evGW0@r²SCAN predicts that AlB3N4 (space group P-4m2) (+3% uniaxial strain along [110]) has a calculated Eg^dir of 5.012 eV.
RS-DDH gives gallium orthovanadate (space group No. 82) (pressure: 6 GPa) a calculated Eg^dir of 5.979 eV.
r2SCAN meta-GGA predicts that dimagnesium silicate (space group No. 74) has a calculated Eg^dir of 4.941 eV. In experiments on Mg2SiO4 (forsterite, Pnma), the band gap is 8.8 eV (298 K, approximate value).
r2SCAN meta-GGA gives Zn8S5Te3 (space group P3m1) a calculated Eg^dir of 0.697 eV.
DD-PBE0 gives yttrium sesquioxide (space group No. 194) a calculated Eg^dir of 5.820 eV. Measurements on Y2O3 (cubic, Ia-3) find a band gap of 5.6 eV.
PBE0 gives Hg3SSe2 (space group No. 156) (uniaxial strain ∥ [11-20]: -1.6%) (remark: doubtful: the k-mesh, or the interpolation on it, may be too coarse) a calculated Eg^dir of 0.527 eV.
HSE06 hybrid DFT predicts that BiZn4CsAs2 (space group No. 123) (uniaxial strain ∥ [001]: +2%) (remark: doubtful) has a calculated Eg^dir of 0.232 eV.
HSE06 hybrid DFT predicts that AlCd2AgS4 (space group No. 121) (at the lattice parameters of AgHg2AlS4) has a calculated Eg^dir of 2.493 eV.
GGA-PBEsol gives CrMgCa2O6 (space group No. 87) a calculated Eg^dir of 0.615 eV.
GW (G0W0 from PBE) predicts that rock-salt sodium bromide has a calculated Eg^dir of 6.835 eV. In experiments on NaBr (Fm-3m), the band gap is 7.5 eV (NaCl structure, approximate value).
evGW0@r²SCAN gives cinnabar (mercury(II) sulfide) (uniaxial strain ∥ [0001]: +1.5%) a calculated Eg^dir of 2.553 eV. When unstrained HgS (P3221) is measured, the band gap is 2.0 eV.
HSE06 hybrid DFT gives dicalcium germanide (space group No. 225) (+0.75% isotropic strain within the (001) plane) a calculated Eg^dir of 1.070 eV.
HISS+SOC gives Al3PSb2 (space group No. 156) (at the lattice parameters of Ga3PSb2) a calculated Eg^dir of 0.809 eV.
rVV10 gives Al4Se3S3 (space group No. 8) ([001] axis strained by +1%, remaining dimensions unchanged) a calculated Eg^dir of 1.714 eV.
DD-RSH-CAM gives double perovskite InAgCs2F6 (space group No. 225) a calculated Eg^dir of 7.467 eV.
LC-ωPBE+SOC predicts that CdPb2S2Se (space group No. 8) has a calculated Eg^dir of 4.962 eV.
DD-r²SCANH predicts that AlScF6 (space group No. 225) has a calculated Eg^dir of 13.85 eV.
optB88-vdW predicts that ScSrNaF6 (space group No. 149) has a calculated Eg^dir of 7.025 eV.
revM11 predicts that SrClI (space group No. 129) (at the lattice parameters of SrBrI) has a calculated Eg^dir of 9.255 eV.
SCAN predicts that CaK2IBr3 (space group No. 8) ([010] axis strained by +3%, remaining dimensions unchanged) has a calculated Eg^dir of 4.200 eV.
HSE12s gives Al2GaInSb3As (space group No. 8) a calculated Eg^dir of 1.256 eV.
PBE0 predicts that CdCaSe2 (space group No. 166) has a calculated Eg^dir of 3.231 eV.
TASK predicts that Zn4SSe3 (space group Cm) (-1% biaxial strain in the (001) plane) has a calculated Eg^dir of 2.997 eV.
DSH gives AlKS2 (space group No. 122) (at the lattice parameters of KAlSe2) a calculated Eg^dir of 5.338 eV.